First-principles data

## In2GaAlO6 (P-6m2), Mg substituting for In, 25% Mg
WC results
remark: doubtful: a missing or small moment may come from starting with too little spin, or none
net spin magnetic moment per cell: 0.000 μ_B
highest spin magnetic moment among all atomic sites: 0.000 μ_B

## fluorite-type cobalt disilicide, neutral interstitial Si, supercell of 48 atoms, under cobalt-rich conditions
DFT (PBE) results
remark: doubtful
ΔE$_{f}$: 1.88 eV

## YInAl2N4 (R3m), (11-20) surface, 6.3 Å film
DFT (PBEsol) results
electron affinity χ: 3.76 eV

## SnSSe (P2$_{1}$/m, no. 11), sheet, 2-layer-thick film
PBE+D3(BJ) results
energy of cleavage: 0.35 J/m²

## ordered Mg$_{0.25}$Cd$_{0.25}$Zn$_{0.5}$O (Amm2, no. 38), (010) surface, thickness t = 8.0 Å
r²SCAN0+D4 results
calculated band gap: 1.52 eV

## ordered Si$_{0.5}$Ge$_{0.5}$ (Pmma, no. 51), (001) surface, H-passivated thin film, t = 16.8 Å
HSE06@PBE results
ionisation energy: 4.95 eV

## TlPb (R$\bar{3}$m, no. 166), substitutional Ga impurity at the Tl site, doped with 12.5% gallium
DFT (LDA) results
lattice parameter a: 3.384 Å
lattice parameter c: 16.81 Å
mean dopant-site bond length (CN = 12): 3.364 Å
per-atom volume change ΔV/V$_{0}$: -1.559 %

## FePdSi$_{4}$ (R$\bar{3}$m, no. 166), (11$\bar{2}$0) surface, thickness t = 5.6 Å
DFT (PBEsol) results
electronic DOS in a window of about ±0.2 eV centered on the Fermi energy: 0.428 states/eV per atom

## ordered Ga$_{0.75}$Al$_{0.25}$As$_{0.75}$Sb$_{0.25}$ (P3m1, no. 156)
PW91 results
calculated energy of the lowest unoccupied state relative to the highest occupied state: 0.017 eV

## ordered Sn$_{0.25}$Si$_{0.75}$O$_{2}$ (P2, no. 3)
DFT (PBE) results
conduction-band effective mass: 0.37 m_e

## R8 silicon (R$\bar{3}$, no. 148)
DFT (PBE) results
average volume per atom: 18.3 Å^3/atom
experiment: Si (Fd-3m): volume = 20.02 Å³/atom (298 K, diffraction)

## tetragonal WO3 (P4/ncc), Nb substituting for W, 1 in 8
DFT (PBE) results
remark: doubtful: it includes the strain energy of another functional's geometry
substitutional energy: 0.28 eV

## caesium oxide (R$\bar{3}$m, no. 166), (11$\bar{2}$0) surface, thickness t = 6.4 Å
DFT (LDA) results
ionisation energy: 2.58 eV

## lithium thiogallate (I$\bar{4}$2d, no. 122), (110) surface, thickness t = 10.0 Å
MS2 results
ionisation energy: 6.56 eV

## Ti$_{2}$Mo$_{5}$ (C2/m, no. 12)
DFT (PBEsol) results
electronic DOS in a window of about ±0.2 eV centered on the Fermi energy: 0.835 states/eV per atom

## hexagonal lanthana (P$\bar{3}$m1, no. 164), (0001) surface, thickness t = 6.0 Å
DFT (PBE) results
ionisation energy: 5.54 eV

## Ga$_{2}$LuInO$_{6}$ (R3, no. 146)
DFT (PBEsol) results
remark: doubtful: the cell and its end members may not have kept one structure
energy of mixing ΔE$_{mix}$ (reference states: GaLuO$_{3}$ and GaInO$_{3}$, both in space group R3): 6.794 meV/atom

## hafnium pentatelluride, substitutional S impurity at the Te site (next to 2 Hf and 1 Te) in a sheet, doped with 10% sulfur
DFT (PBE) results
remark: doubtful: the k-mesh, or the interpolation on it, may be too coarse
work function Φ: 4.43 eV

## BaPbSn$_{2}$F$_{8}$, neutral vacant F site (site 4 of 4) in a sheet, supercell size: 24 atoms
DFT (PBE) results
remark: doubtful
ionisation energy: 3.35 eV

## AlBNAs (R3m, no. 160), (11$\bar{2}$0) surface, thickness t = 6.5 Å
DFT (PBEsol) results
average nearest-neighbor distance: 1.718 Å
film thickness measured between the outermost atomic centers: 5.608 Å
shortest interatomic distance d$_{min}$: 1.419 Å

## MnNiF$_{4}$ (Cmmm, no. 65), neutral vacant Mn site, supercell size: 24 atoms
DFT (PBEsol) results
average displacement of first-nearest-neighbor atoms away from the defect site: 0.131 Å
maximum change in position of a host atom: 0.214 Å

## Zn$_{2}$PI (R3m, no. 160), sheet, 3-layer-thick film
PBE+D3 results
remark: doubtful
ionisation energy: 4.40 eV

## Ta$_{2}$CuS$_{4}$ (P3m1, no. 156)
DFT (PBEsol) results
remark: doubtful
electronic DOS in a window of about ±0.4 eV centered on the Fermi energy: 0.337 states/eV per atom

## ordered AlP$_{0.75}$As$_{0.25}$ (Pm, no. 6)
DFT (PBEsol) results
arithmetic mean of the Voigt and Reuss shear moduli: 42.21 GPa
Hill-averaged Young's modulus: 108.3 GPa
Hill-averaged Poisson ratio: 0.282
empirically estimated Vickers hardness: 6.374 GPa